[r²SCAN] AlGa4N5 [I4/m]: ε(0) = 41.0
[GGA-PBEsol] Ca3SSe2 [P-3m1]: ε(0) = 11.9
[r²SCAN] Na2LaBiTeS3 [Pm], +0.5% uniaxial strain along [001]: ε(0) = 26.6
[GGA-PBEsol] Na2TaBiO6 [R3], (0001)-plane biaxial strain: -0.8%: ε(0) = 42.5
[GGA-PBEsol] Ba4SeS2Te [Pmmm], uniaxially strained by +1.5% along [001], zero transverse strain: ε(0) = 19.8
[r²SCAN] potassium hexafluorotantalate [R-3m]: ε(0) = 6.9
[r²SCAN] NbRuSb half-Heusler: ε(0) = 34.9
[GGA-PBEsol] scheelite-type calcium molybdate, (001)-plane biaxial strain: +2%: ε(0) = 12.7; vs experimental value: unstrained CaMoO4 (scheelite, tetragonal, I41/a): static permittivity = 10.79 (ceramic, microwave dielectric measurement)
[SOGGA11] Na3IF2 [P-3m1]: ε(0) = 11.3
[GGA-PBEsol] RbBiSeTe [R3m], with the lattice vectors of RbBiSTe: ε(0) = 25.9
[r²SCAN] titanite-type CaGe2O5 [C2/c], -2% biaxial strain in the (001) plane: ε(0) = 11.3; vs experimental value: unstrained CaGe2O5 (phase not stated): static permittivity = 10.9 (ceramic, at 10 GHz)
[r²SCAN] RbK2LaCl6 [R3], +4.5% uniaxial strain along [0001], other dimensions held: ε(0) = 5.4